Computed values

compound & space group & theory & volume [Å³ per atom] & measured \\
\hline
Cs$_{4}$UGe$_{8}$O$_{20}$ & P2$_{1}$/c & r²SCAN+U & 17 & volume 17.05 Å³/atom (296 K, diffraction) \\
K3NaMg2Cl8 & P-3m1 & r²SCAN+rVV10 & 28 & - \\
Pd$_{5}$AgGa$_{3}$ & P6$_{3}$/mcm & DFT (r2SCAN) & 15 & - \\
Dy2Rh3Si5 & Ibam & DFT (r2SCAN) & 16 & - \\
Co$_{4}$AlSe$_{8}$ & F-43m & DFT (r2SCAN) & 20 & - \\
Sr$_{4}$Ag$_{3}$Ga & Pmm2 & DFT (r2SCAN) & 32 & - \\
Nb$_{2}$PtSe$_{2}$S$_{4}$ & C2/m & r²SCAN+rVV10 & 20 & - \\
CoNi$_{9}$Ga$_{2}$ & P4/mmm & DFT (r2SCAN) & 11 & - \\
Ta$_{3}$Mn$_{4}$Al & P4/mmm & DFT (r2SCAN) & 15 & - \\
Cs$_{2}$LiGaBi$_{2}$ & Ibam & r²SCAN+rVV10 & 36 & - \\
RbPbYO$_{3}$ & P2$_{1}$/m & r²SCAN+rVV10 & 18 & - \\
Na$_{3}$Mo(PO$_{4}$)$_{2}$ & P-3m1 & r²SCAN+U & 12 & - \\
Na$_{4}$NpO$_{4}$(OH)$_{3}$·2H$_{2}$O & P-1 & DFT (r2SCAN) & 11 & volume 11.22 Å³/atom (293 K, diffraction) \\
C$_{2}$H$_{6}$Se$_{2}$ & Fdd2 & r²SCAN+rVV10 & 12 & - \\
SrCa5Cd4 & P4/mmm & DFT (r2SCAN) & 32 & - \\
Ba$_{3}$NpN$_{4}$ & Pmn2$_{1}$ & DFT (r2SCAN) & 21 & - \\